Computed values

ordered BeZn0.5Cd0.5O2 (space group Pm)
functional: DFT (PBEsol)
a: 4.710 angstrom
b-axis length: 2.932 angstrom
length of lattice vector c: 5.657 angstrom
crystallographic density D_x: 5.523 g cm⁻³
average nearest-neighbour interatomic distance: 1.747 angstrom
angle β between the conventional lattice vectors a and c: 90.76 degrees

As3 Na5 Sr2 (space group I4/mmm)
functional: MACE-MPA-0 (machine-learned potential)
bulk elastic modulus: 26 GPa

Mo2 N4 W1 Zr1 (space group P-3m1), +2.4% biaxial strain in the (0001) plane, other dimensions held
functional: DFT (PBE)
average nearest-neighbour interatomic distance: 2.215 angstrom
smallest first-neighbour distance of molybdenum: 2.193 angstrom
longest Mo–neighbour distance in the first coordination sphere: 2.262 angstrom

S1 Se1 Zr1 (space group P2/m)
functional: PBE+D3(BJ)
calculated band gap: 0.19 eV
observed: S1 Se1 Zr1 (alloy, P-3m1): band gap = 1.32 eV (optical absorption)

Ru
functional: DFT (PBE)
remark: doubtful: it includes the strain energy of another functional's geometry
ΔE vs. FCC: -110.0 meV per atom

Cd1 Co3 Mg2 O6 (space group R3)
functional: DFT (PBEsol)
remark: not the ground state
N(E) within ~0.4 eV of E_F: 0.494 states/eV per atom
spin polarisation near the Fermi level: -89.91 %
highest spin moment of any atom: 2.335 μB

Sb1 Se4 V1 (space group P-6m2)
functional: DFT (LDA)
net magnetic moment μ: 0.14 μB per atom

Cr1 Ga1 P1 (space group P-62m)
functional: LAK
net magnetic moment μ: 0.56 μB per atom